DFT results

With TM, we obtain for trigonal intermetallic CoAg (P3m1) (at the lattice parameters of CoCu) a calculated bandgap energy of 0.0 eV.
Calculations on trigonal hafnium lead arsenide Hf6PbAs2 (P3) with DFT (r2SCAN) yield a calculated density of 12.99 g/cm³, an average distance from each atom to its closest neighbor of 2.753 Å, a unit-cell edge length a of 7.386 Å, a c of 7.729 Å and a mean distance between the lead site and the 9 closest atoms of 2.939 Å.
Calculations on Ti3NbCoAl5 (P4mm) with DFT (LDA) yield a N(E) within ~0.2 eV of EF of 0.737 states/eV per atom.
With DFT (r2SCAN), we obtain for tetragonal intermetallic Ti8Co7Ir (I4/mmm) a unit-cell edge length a of 8.496 Å, a c of 6.020 Å, a calculated density of 7.549 g/cm³, an average distance from each atom to its closest neighbor of 2.582 Å, a smallest first-neighbour distance of titanium of 2.570 Å and a longest Ti–neighbour distance in the first coordination sphere of 3.053 Å.
Calculations on tetragonal intermetallic Eu3ScPt4 (P4/mmm) with hybrid DFT (HSE06) yield a calculated bandgap energy of 0.0 eV.
Calculations on monoclinic intermetallic Zr10PdPt (C2/m) with hybrid DFT (HSE06) yield a N(E) within ~0.4 eV of EF of 0.881 states/eV per atom.
With MS2, we obtain for orthorhombic Hg3BeSeTe3 (Amm2) a calculated bandgap energy of 0.0 eV.
Calculations on rhombohedral Bi2PS (R-3m) with DFT (r2SCAN) yield a formation energy from the elements of 0.0 eV per atom.
With DFT (r2SCAN), we obtain for orthorhombic intermetallic Mn5Cu (Cmmm) a vt (polycrystal) of 2.744 km/s and a Debye temperature ΘD from the average sound velocity of 375.6 K.
Calculations on trigonal strontium cobalt indium oxide SrCoInO6 (P-31c) with DFT-PBEsol yield a cell volume per atom of 14 A^3/atom.
Calculations on tetragonal Ru2CaBGe2 (P4/mmm) with PET-OMAD-S (machine-learned potential) yield a softest optical mode frequency at q = 0 (negative if unstable) of 113.1 cm⁻¹.
With DFT-PBEsol, we obtain for tetragonal intermetallic ScRuZn5 (P4/mmm) (+1.2% (001) biaxial strain) a N(E) within ~0.2 eV of EF of 0.610 states/eV per atom, an E_strained − E_unstrained of 0.879 meV per atom and a mean in-plane normal stress in the tension-positive convention of 0.677 GPa.
Calculations on tetragonal intermetallic CrPt9Cu2 (P4/mmm) with HISS yield a N(E) within ~0.4 eV of EF of 0.519 states/eV per atom, a spin polarization P close to the Fermi level of 7.24 % and a largest on-site spin moment of 3.250 μB.
Calculations on tetragonal intermetallic TaNb2Mn3 (I4/mmm) with DFT-PBEsol yield a calculated bandgap energy of 0.0 eV.
Calculations on orthorhombic intermetallic NiPt2 (Cmmm) with DFT-PBEsol (remark: doubtful: two programs disagree under PBEsol) yield a cell volume per atom of 14 A^3/atom.
With DFT-PBEsol, we obtain for rhombohedral sodium uranium oxide NaUO4 (R-3m) (+1.2% (0001) biaxial strain) a softest optical mode frequency at q = 0 (negative if unstable) of 115.4 cm⁻¹.
Calculations on monoclinic Zn2Ba2Se3S (Pm) with PET-OMat-S+D3(BJ) (machine-learned potential) yield a cell volume per atom of 34 A^3/atom.
Calculations on tetragonal Mn6SiGeC2 (I-42m) (+2% (001) biaxial strain) with DFT (r2SCAN) yield a total magnetic moment per atom of 1.5 μ_B/atom.
With MACE-MPA-0 (machine-learned potential), we obtain for ScMn2Ga4 (I4/mmm) a shear modulus (VRH average) of 56.21 GPa, a Hill-averaged Young's modulus of 136.6 GPa, an elastic stiffness coefficient c11 of 162.8 GPa, an elastic stiffness coefficient c12 of 77.15 GPa, an elastic stiffness coefficient c13 of 22.94 GPa and an elastic stiffness coefficient c33 of 155.0 GPa.
With Vashishta (force field), we obtain for trigonal SiC (P3m1) a cell volume per atom of 10 A^3/atom. In experiments on SiC (24-layer polytype, R3m), the volume is 10.37 Å³/atom (diffraction).
Calculations on rhombohedral Pb4S2SeTe (R3m) with mBJ yield a calculated bandgap energy of 1.1 eV.
Calculations on monoclinic calcium silver bismuth sulfide Ca2AgBiS4 (P2/m) (at the lattice parameters of Ca2AgBiSe4) with DFT (r2SCAN) yield an average distance from each atom to its closest neighbor of 2.923 Å and a mean distance between the sulfur site and the 6 closest atoms of 2.958 Å.
With HSE06@PBE, we obtain for tetragonal CaTeO4 (I41/a) a calculated smallest direct gap of 3.866 eV.
Calculations on Hf3ZrO8 (P-1) with DFT-PBEsol yield a cell volume per atom of 10 A^3/atom.